Simulation summary

crystal; space group; case; theory; remark; result; experimental value
hexagonal zinc telluride; P63mc, #186; (10-10) surface plane, film 14.8 angstroms in thickness; PBE+D3(BJ); -; conduction band minimum below the vacuum level 3.2 eV; ZnTe (cubic, F-43m): electron affinity = 3.53 eV (298 K)
tetragonal lithium metaborate; -; (110) surface plane, film 6.0 angstroms in thickness; HSE06@PBE; -; computed direct gap Eg,dir 7.267 eV; bulk LiBO2 (P21/c): optical gap = 7.56 eV (vacuum-UV transmission cutoff)
HfO2; P42/nmc; (100) surface, 8.9 Å film; PBE; -; VBM depth below vacuum 5.0 eV; -
MoS3 (molybdenum trisulphide); Imma, #74; neutral Mo_S defect (2-fold site), simulation box of 32 atoms; GFN1-xTB (tight binding); -; DOS within ~0.4 eV of EF 0.579 states/eV per atom; -
ScAlO3; C2/m; -; PBE; doubtful; hole effective mass (harmonic mean over directions) 2.307 m_e; -
GeSb2SeTe3; R3m, #160; nanosheet, 1 monolayer; r2SCAN+rVV10; doubtful: it includes the strain energy of another functional's geometry; ΔHf -0.1 eV atom⁻¹; -
intermetallic Sr4PdPb; Pmn21, #31; (100) surface plane, film 10.7 angstroms in thickness; r2SCAN; -; WF 2.6 eV; -
cobalt nickel arsenide CoNiAs2; P-3m1, #164; -; SevenNet-l3i5 (machine-learned potential); -; ΔHf -0.3 eV atom⁻¹; -
Zn4TeO3; P-43m; -; PBE; -; ΔHf -0.9 eV atom⁻¹; -
strontium calcium oxide Sr3Ca2O5; C2/m, #12; (010) surface plane, film 5.2 angstroms in thickness; LDA; -; VBM depth below vacuum 3.4 eV; -
GePt2SiTi2; R3m, #160; (11-20) surface plane, film 10.4 angstroms in thickness; r2SCANh; -; computed direct gap Eg,dir 0.592 eV; -
Al2As3In3P2; Cm, #8; (010) surface plane, film 6.2 angstroms in thickness; HSE06@PBE; -; computed bandgap energy 1.2 eV; -
FeCo2; P-6m2; (11-20) surface, 4.9 Å film; LDA; -; computed bandgap energy 0.0 eV; -
CoAgCu2; Pmm2; Li substituting for Ag, 25% Li; PBEsol; -; "a-axis lattice constant 2.495 angstrom; lattice parameter b 4.225 angstrom; c lattice constant 4.637 angstrom; average distance from the dopant site to its 12 nearest neighbors 2.571 angstrom; relative change in volume per atom -2.872 %"; -
GaSeTeTl; P-3m1, #164; -; PBE+D3(BJ); -; ΔHf -0.2 eV atom⁻¹; -
As2Ga3P; Imm2, #44; (100) surface plane, film 5.9 angstroms in thickness; PBEsol; -; "average nearest-neighbor distance 2.379 angstrom; height difference between the highest and lowest nuclei in the film 4.476 angstrom; shortest interatomic distance 2.324 angstrom"; -
2H-silicon carbide; -; (10-10) surface plane, slab thickness 13.3 Å, H-passivated; PBEsol; -; VBM depth below vacuum 4.9 eV; -
HO3Zr2; Pn-3m, #224; -; PBE; -; "mass per unit volume 5.849 g/cc; average nearest-neighbor distance 2.201 angstrom; a-axis lattice constant 5.084 angstrom; average distance between H and its 4 nearest neighbours 2.201 angstrom; average distance between O and its 4 nearest neighbours 2.201 angstrom"; -
CuPt-type As2GaIn; -; -; PET-OMat-S (machine-learned potential); -; ΔHf -0.3 eV atom⁻¹; -
intermetallic MnFeNi; I4mm, #107; (110) surface plane, film 6.9 angstroms in thickness; PBE; not the ground state; WF 4.3 eV; -
indium gallium arsenide InGa3As4; P-43m, #215; -; HSE06@PBE; -; computed bandgap energy 0.9 eV; In0.25Ga0.75As (alloy, F-43m): band gap = 1.18 eV (film, strained on GaAs, optical measurement)
GeHfNiSi; P21/m, #11; -; PBEsol; -; volume 16 Å3/atom; -
Mg2STe2Zn; P3m1, #156; -; PBE; -; volume 29 Å3/atom; -
Ni (nickel); -; (111) surface slab, ca. 14 Å thick; LDA; -; "DOS within ~0.2 eV of EF 1.742 states/eV per atom; spin polarisation of the electronic states near the Fermi level -78.44 %; largest local spin magnetic moment μ_spin 0.606 Bohr magnetons"; -
Na2PdI2Br4; I4/mmm; -; rev-vdW-DF2; -; ΔHf -1.0 eV atom⁻¹; -
Mg3STe2; P3m1, #156; Bi_Te defect (site 1 of 2), 1 of 8 replaced; PBE0; doubtful; "computed max. energy gap near EF 0.893 eV; total spin magnetic moment of the cell 1 Bohr magnetons; largest local spin magnetic moment μ_spin 0.495 Bohr magnetons"; -
intermetallic CoNiAl2; P4/mmm, #123; (110) surface plane, film 4.0 angstroms in thickness; PBEsol; -; WF 4.8 eV; -
clausthalite (lead(II) selenide); -; As_Se defect, 1 of 16 replaced; WC; -; "computed max. energy gap near EF 0.203 eV; computed energy of the lowest unoccupied state relative to the highest occupied state 0.000 eV"; undoped PbSe (rocksalt, Fm-3m): band gap = 0.18 eV (82 K, optical absorption)
hafnium titanium nitride HfTi2N3; P-3m1, #164; (10-10) surface plane, film 5.3 angstroms in thickness; BLYP; -; WF 3.4 eV; -
copper tin nitride Cu4SnN4; P-43m, #215; -; PET-OMat-S (machine-learned potential); -; bulk modulus B 141 GPa; -
NbW; Cmme; (010) surface, 4.6 Å film; WC; -; WF 4.6 eV; -
C4Ge3Si; P-43m, #215; -; PBE; -; computed bandgap energy 1.8 eV; -